First-principles data

rock-salt TiC in Fm-3m
functional: PET-OMat-S (machine-learned potential)
volume per atom: 10.2 A^3/atom
observed: volume 10.13 Å³/atom (diffraction)